[r2SCAN meta-GGA] Cu₃RuO₅ (P4/nmm, tetragonal): ΔHf = -0.7 eV/atom
[r2SCAN meta-GGA] WB₆ (R3̄c, rhombohedral): ΔHf = -0.1 eV/atom
[r²SCAN+rVV10] Na₂HgZnAs₂ (P2₁/m, monoclinic): rigidity modulus = 24 GPa, Young's modulus of elasticity = 62 GPa
[r²SCAN+rVV10] Mn3CoSb5 (P63/mmc): cell volume per atom = 22 Å³ per atom
[r²SCAN+U+rVV10] CuVO₃ (R3c, rhombohedral): ΔHf = -1.7 eV/atom
[r2SCAN meta-GGA] SrCaS₂ (P4/nmm, tetragonal): net magnetic moment μ = 0.0 μ_B/atom
[r²SCAN+rVV10] AcAs (P6₃/mmc, hexagonal): ΔHf = -1.6 eV/atom
[r2SCAN meta-GGA] Bi2Ge2O7 (Ima2), no spin: cell volume per atom = 12 Å³ per atom
[r2SCAN meta-GGA] MgTi₃O₆ (Ia3̄, cubic): cell volume per atom = 10 Å³ per atom
[r2SCAN meta-GGA] V₃Mn₃Ga₂ (Pn3̄m, cubic): cell volume per atom = 14 Å³ per atom
[r²SCAN+rVV10] La₃As₄ (P2₁/m, monoclinic): ΔHf = -1.5 eV/atom
[r2SCAN meta-GGA] FeInO₃ (Pna2₁, orthorhombic): density = 5.98 g/cm^3, ΔE vs. competing phases = 68 meV per atom, crystal binding energy relative to isolated atoms = 4.82 eV/atom
[r2SCAN meta-GGA] Ti₂AuGa (I4/mmm, tetragonal): cell volume per atom = 16 Å³ per atom
[r2SCAN meta-GGA] CrRhP (P-62m): density = 7.63 g/cm^3, ΔE vs. competing phases = 20 meV per atom, crystal binding energy relative to isolated atoms = 4.77 eV/atom, Fermi-level density of states = 0.37 per eV per atom
[r2SCAN meta-GGA] Mg₂Sb₂O₇ (P1̄, triclinic): cell volume per atom = 11 Å³ per atom
[HSE06 hybrid DFT] Sc₃In₃(NO₃)₂F₁₆ (P1̄, triclinic): calculated bandgap = 5.7 eV
[r2SCAN meta-GGA] Hf3IrC2 (P63/mmc), (10-10) surface: surface energy γ = 1.9 J m-2
[derived from a Pourbaix diagram (r²SCAN, with tabulated energies of ions and oxides)] Ni₅CuSbSe₂ (I4̄m2, tetragonal): maximum aqueous decomposition free energy per nickel atom between −0.2 and 0.2 V at pH 14 = 0.31 eV
[r2SCAN meta-GGA] Mg₂Sc₂O₅ (C2/m, monoclinic): density = 3.62 g/cm^3, ΔE vs. competing phases = 66 meV per atom, crystal binding energy relative to isolated atoms = 6.25 eV/atom
[r²SCAN+rVV10] ZnAl₂GeSe₆ (Cc, monoclinic): net magnetic moment μ = 0.0 μ_B/atom
[GGA-PBEsol] U₄Co₄GaAl (P4/m, tetragonal): cell volume per atom = 16 Å³ per atom
[r²SCAN+rVV10] HfO(CO₃) (P6̄2m, hexagonal): density = 5.13 g/cm^3, ΔE vs. competing phases = 135 meV per atom, crystal binding energy relative to isolated atoms = 6.79 eV/atom
[r2SCAN meta-GGA] HfNbFe₃Al (R3m, rhombohedral): rigidity modulus = 95 GPa, Young's modulus of elasticity = 236 GPa
[r2SCAN meta-GGA] Mn₂SiN₃ (Cmc2₁, orthorhombic): density = 4.64 g/cm^3, ΔE vs. competing phases = 86 meV per atom, crystal binding energy relative to isolated atoms = 5.06 eV/atom, Fermi-level density of states = 0.12 per eV per atom